DFT results

Q: What does HISS give for Ge$_{Ta}$ (next to 3 N and 3 O) in gamma-TaNO (1 in 12)?
A: The computed widest gap near the Fermi level is 2.546 eV, the computed gap between filled and empty levels is 2.546 eV, the net spin moment of the cell is 1 μB and the largest spin moment on one atom is 0.650 μB.
When undoped TaNO (C2/m) is measured, the optical gap is 2.15 eV (roughly, at an unstated temperature).

Q: What does r2SCAN+D3(BJ) give for VBr2I in Cmcm?
A: The density of states within about 0.4 eV of the Fermi level is 0.403 states/eV per atom, the spin polarisation near the Fermi level is 98.81 % and the largest spin moment on one atom is 1.953 μB.

Q: What does r2SCAN meta-GGA give for neutral V$_{Sr}$ in tetragonal Sr$_2$Cu$_4$AsSb$_3$ in P$\bar{4}$m2, no. 115 (30-atom cell)?
A: The mean outward shift of the defect site's first shell of neighbours is -0.017 Å and the largest shift of a host atom is 0.091 Å.

Task: estimate the DFT (PBEsol) result for tetragonal MnFeCoPd in P4mm, no. 99.
Answer: bulk modulus 192 GPa

Task: estimate the LAK result for a 2D slab of hexagonal MoTe$_2$ in P$\bar{6}$m2, no. 187 (1 layer).
Answer: hole mass (harmonic mean over directions) 0.627 m_e

Q: What does DFT-LDA give for Zn substituting for Ge (site 2 of 3) in Y2AgNi3Ge4 in C222 (1 in 12) (remark: doubtful: it includes the strain energy of another functional's geometry)?
A: The substitution energy is 0.53 eV.

Q: What does DFT (PBEsol) give for tetragonal Ta$_2$WC$_3$ in I4/mmm, no. 139?
A: The bulk modulus is 358 GPa.

Task: estimate the DFT (PBEsol) result for the (100) surface of YRu2Ge2 in I4/mmm (8.4 Å film).
Answer: density of states within about 0.2 eV of the Fermi level 0.899 states/eV per atom

Q: What does DFT (PBEsol) give for Mn$_{Ti}$ (12-fold site) in tetragonal Ti$_5$Te$_4$ in I4/m, no. 87 (6.67% Mn)?
A: The lattice constant a is 10.02 Å, the lattice constant c is 3.679 Å, the mean distance from the doped site to its 12 nearest neighbours is 2.868 Å and the change in volume per atom is -0.610 %.

Q: What does HSE06 hybrid DFT give for Pb$_{Al}$ (8-fold site) in rhombohedral RhCo$_2$NiAl$_4$ in R$\bar{3}$m, no. 166 (25% Pb)?
A: The density of states within about 0.4 eV of the Fermi level is 0.215 states/eV per atom, the spin polarisation near the Fermi level is 17.52 %, the net spin moment of the cell is 3.065 μB and the largest spin moment on one atom is 1.702 μB.

Q: What does LAK give for neutral H$_{i}$ in orthorhombic Mg$_{14}$GaSn in Amm2, no. 38 (32-atom cell)?
A: The density of states within about 0.4 eV of the Fermi level is 0.347 states/eV per atom.

Task: estimate the rVV10 result for a 2D slab of monoclinic InGa$_5$Te$_4$S$_2$ in Cm, no. 8 (2 layers).
Answer: cleavage energy 0.34 J/m²

Q: What does MACE-MPA-0 (machine-learned potential) give for cubic CaPtPdIn(110) surface in F$\bar{4}$3m, no. 216 (7.1 Å film)?
A: The surface energy is 0.69 J/m².

Task: estimate the WC result for tetragonal WCr$_8$(110) surface in I4/mmm, no. 139 (12.1 Å film).
Answer: density of states within about 0.2 eV of the Fermi level 0.937 states/eV per atom

Task: estimate the vdW-DF2 result for monoclinic TaO$_2$ in P2$_1$/c, no. 14 (remark: doubtful: it includes the strain energy of another functional's geometry).
Answer: formation energy -2.93 eV per atom

Task: estimate the r2SCAN meta-GGA result for monoclinic Nb$_6$AsPS$_{12}$ in Pm, no. 6.
Answer: mean distance from As to its 3 nearest neighbours 2.343 Å and mean distance from P to its 3 nearest neighbours 2.185 Å

Task: estimate the OFR2 result for tetragonal CaPtGa$_6$ in P4/mmm, no. 123.
Answer: density of states within about 0.4 eV of the Fermi level 0.287 states/eV per atom

Q: What does PBEsol+DMFT give for tetragonal Fe$_3$Co$_3$Ni(110) surface in I4mm, no. 107 (3.5 Å film)?
A: The largest lasting moment of a d shell in the paramagnet is 2.736 μB and the largest instantaneous moment of a d shell is 2.876 μB.

Q: What does HSE06 hybrid DFT give for neutral V$_{Al}$ (next to 2 Rh and 6 Ru) in trigonal Ru$_2$RhAl$_3$ in P$\bar{3}$m1, no. 164 (36-atom cell)?
A: The density of states within about 0.4 eV of the Fermi level is 0.406 states/eV per atom.

Task: estimate the r2SCAN meta-GGA result for Ta$_{Ni}$ in awaruite (Ni$_3$Fe) (1 in 24).
Answer: substitution energy 0.76 eV

Task: estimate the HSE06 hybrid DFT result for Sn substituting for Sb in Mo5Sb4 in I4/m (1 in 12) (remark: doubtful: it includes the strain energy of another functional's geometry).
Answer: substitution energy 0.24 eV

Task: estimate the DFT-LDA result for tetragonal MgCu$_2$SnTe$_4$ in P$\bar{4}$2m, no. 111 (remark: doubtful: it includes the strain energy of another functional's geometry).
Answer: formation energy -0.13 eV per atom

Task: estimate the r2SCAN meta-GGA result for cubic Al$_5$Se$_8$(001) surface in F$\bar{4}$3m, no. 216 (10.4 Å film).
Answer: density of states within about 0.2 eV of the Fermi level 0.273 states/eV per atom

Task: estimate the r2SCAN+rVV10 result for tetragonal ScPdAg(110) surface in I4mm, no. 107 (9.7 Å film) (remark: doubtful).
Answer: density of states within about 0.2 eV of the Fermi level 0.540 states/eV per atom